r2SCAN gives MgZn₂S₃ (Cmc2₁) a calculated density of 3.37 g cm⁻³, an energy above the convex hull of competing phases of 17 meV atom⁻¹ and an energy of cohesion of 3.45 eV per atom.
r2SCAN gives a (112̄0)-oriented TlCuZn₁₂S₁₄ surface (R3) a surface energy per unit area of 0.61 J m⁻².
r2SCAN+rVV10 predicts that Ag₂CdGeSe₄ (I4̄) has a calculated density of 5.72 g cm⁻³, an energy above the convex hull of competing phases of 11 meV atom⁻¹ and an energy of cohesion of 3.16 eV per atom.
HSE06 gives ScInTeO6 (P321) a calculated E_gap of 4.22 eV.
r2SCAN predicts that Li₂Pd₂B (P4/mbm) has a net magnetization of 0.00 μB/atom.
r2SCAN gives ScMg₂Ni (Pmmm) a compression modulus of 57 GPa.
r2SCAN+rVV10 predicts that CsPb₁₄GdS₁₆ (P4/mmm) has an atomic volume of 26.7 A^3/atom.
r2SCAN+rVV10 predicts that Na₆SrBr₈ (Fm3̄m) has an atomic volume of 28.0 A^3/atom.
PBEsol ΔSCF, scaled to measurement gives Sr3SiO5 (P4/ncc) an estimated energy of the first Ce³⁺ 4f–5d absorption band of 2.97 eV.
r2SCAN gives a (101̄)-oriented Nb₂VSe₄ surface (P2₁/m) (slab: large) a r²SCAN adsorption energy of H of -1.06 eV.
HSE06 gives NaSrCaNF₂ (P3m1) a calculated smallest direct gap of 2.53 eV and a calculated energy gap including spin-orbit interaction of 2.50 eV.
r2SCAN+U gives dolomite calcium magnesium dicarbonate (R3̄) an atomic volume of 10.6 A^3/atom. Experimentally, it has a volume of 10.71 Å³/atom (diffraction).
r2SCAN+rVV10 predicts that TlDy₂InSe₄ (R3̄m) has a shear modulus μ of 27 GPa and a Young's modulus E of 67 GPa.
r2SCAN+rVV10 gives a (120)-oriented MnSn₃O₈ surface (Pmmm) (remark: may be polar) a surface energy per unit area of 1.85 J m⁻².
r2SCAN gives Na₄CaCr₃O₁₂ (I4̄2d) a calculated smallest direct gap of 2.09 eV.
HSE06 gives Ge₃B₇As₃N₇ (P3) a calculated E_gap of 1.82 eV.